Calculations on trigonal InGa$_{2}$N$_{3}$ [P3m1] (ε$_{biax}$ = +2% in the (0001) plane, all other strains zero) with PBE+D3(BJ) yield a calculated smallest direct gap of 0.482 eV.
Calculations on Al2PAs [R3m] (+2.4% biaxial strain in the (0001) plane, other dimensions held) with HSE06@PBE yield a calculated smallest direct gap of 2.633 eV.
With HSE06@PBE, we obtain for orthorhombic AuAlZr$_{2}$O$_{6}$ [Pmm2] (5 GPa) a calculated smallest direct gap of 2.100 eV.
Calculations on cubic zirconium dioxide with LDA yield a calculated smallest direct gap of 3.801 eV. When ZrO2 (monoclinic, P21/c) is measured, the smallest direct gap is 5.3 eV (electron energy loss spectroscopy).
Calculations on rhombohedral GaSc$_{3}$O$_{6}$ [R3] (-0.5% equibiaxial strain in (0001)) with HSE yield a calculated smallest direct gap of 6.307 eV.
Calculations on HfZr3O8 [Cm] with HSE yield a calculated smallest direct gap of 6.449 eV.
Calculations on orthorhombic ordered Mg$_{0.5}$Zn$_{0.5}$O [Pmn2$_{1}$] with HSE06@PBE yield a calculated smallest direct gap of 3.653 eV. In the lab, Mg0.5Zn0.5O (alloy, P63mc) shows a band gap of 4.5 eV (film).
With PBE0, we obtain for chalcopyrite copper indium diselenide [I-42d] a calculated smallest direct gap of 1.418 eV. Experiment gives CuInSe2 (I-42d) a band gap of 1.04 eV (chalcopyrite).
With SCAN, we obtain for tetragonal ordered Hf$_{0.25}$Zr$_{0.75}$Se$_{2}$ [P-4m2] a calculated smallest direct gap of 0.705 eV.
Calculations on tetragonal ordered AlP$_{0.75}$As$_{0.25}$ [P-4m2] with GW (G0W0@PBEsol) yield a calculated smallest direct gap of 2.154 eV.
With GGA-PBEsol, we obtain for Pb2LaVO6 [Pmm2] a calculated smallest direct gap of 1.369 eV.
Calculations on Sc2InN3 [Immm] with GGA-PBEsol yield a calculated smallest direct gap of 1.575 eV.
Calculations on tetragonal ordered ZnS$_{0.8}$Te$_{0.2}$ [I-4m2] (+1% equibiaxial strain in (001)) with GGA-PBEsol yield a calculated smallest direct gap of 1.181 eV.
With HSE06@PBE, we obtain for a 2D slab of HfSSe (+0.8% in-plane biaxial strain) a calculated smallest direct gap of 2.625 eV.
With PBE0@PBE, we obtain for anatase-type stannic oxide [I4$_{1}$/amd] (uniaxial strain ∥ [001]: +1%) a calculated smallest direct gap of 4.635 eV. When SnO2 (P42/mnm) is measured, the band gap is 3.5 eV (n-type electrode).
With HSE06@PBE, we obtain for monoclinic hafnium orthosilicate (HfSiO$_{4}$) [C2/c] a calculated smallest direct gap of 6.070 eV.
With HSEsol, we obtain for monoclinic ordered Mg$_{0.75}$Zn$_{0.25}$O [C2/m] a calculated smallest direct gap of 5.496 eV.
Calculations on rhombohedral Cs$_{2}$LiInCl$_{6}$ [R-3m] with mBJ yield a calculated smallest direct gap of 4.785 eV.
Calculations on orthorhombic Cd$_{2}$HgS$_{3}$ [Imm2] (ε$_{biax}$ = -2.25% in the (001) plane, all other strains zero) with HSE06@PBE yield a calculated smallest direct gap of 1.529 eV.
Calculations on monoclinic GaAlO$_{3}$ [Cm] (uniaxial strain ∥ [001]: +3%) with LDA yield a calculated smallest direct gap of 3.245 eV. Experimentally, GaAlO3 (alloy, R-3c) has a band gap of 6.45 eV (film, XPS energy-loss onset).
With PBE+D3(BJ), we obtain for tetragonal CdHgBr$_{2}$I$_{2}$ [P-4m2] a calculated smallest direct gap of 1.221 eV.
With HSEsol, we obtain for PbSb2O6-type calcium metaantimonate a calculated smallest direct gap of 4.738 eV.
Calculations on rhombohedral ordered Ga$_{0.5}$Al$_{0.5}$Sb [R3m] with GGA-PBEsol yield a calculated smallest direct gap of 0.278 eV.
With GGA-PBE, we obtain for trigonal ordered In$_{0.5}$Al$_{0.5}$Sb [P3m1] a calculated smallest direct gap of 0.452 eV.
Calculations on tetragonal Sr$_{2}$ZrSnO$_{6}$ [P4/mmm] with HSE06@PBE yield a calculated smallest direct gap of 4.790 eV.
Calculations on tetragonal ordered Na$_{0.5}$K$_{0.5}$Cl [P4/mmm] with HSE06@PBE yield a calculated smallest direct gap of 6.067 eV.
Calculations on a 2D slab of GeSb$_{2}$Se$_{2}$Te$_{2}$ with r²SCAN yield a calculated smallest direct gap of 0.916 eV.
Calculations on tetragonal ordered Sc$_{0.5}$In$_{0.5}$N [P4/mmm] (uniaxial strain ∥ [001]: +1.5%) with GW (G0W0@LDA) yield a calculated smallest direct gap of 1.676 eV.
Calculations on trigonal Mg$_{5}$ZnO$_{6}$ [P31m] with HSE06@PBE yield a calculated smallest direct gap of 4.683 eV.
With GGA-PBEsol, we obtain for HfZrSe4 [P-4m2] a calculated smallest direct gap of 0.242 eV.
With PBE0, we obtain for orthorhombic Ag$_{2}$HfMoF$_{12}$ [Cmmm] (uniaxial strain ∥ [010]: +2%) (remark: doubtful: the step to a band edge, which was taken from another method's bands, may not hold here) a calculated smallest direct gap of 1.515 eV.
Calculations on monoclinic ordered Cd$_{0.25}$Mg$_{0.75}$Te [Cm] with PBE0@PBE yield a calculated smallest direct gap of 3.292 eV. In experiments on Cd0.25Mg0.75Te (alloy, F-43m), the band gap is 2.8 eV (film).